Benchmark for NbClF8 (Pcca)

Volume. In the lab it is 15.18 Å³/atom (diffraction). Calculations give 14.41 Å³/atom with r2SCAN+rVV10.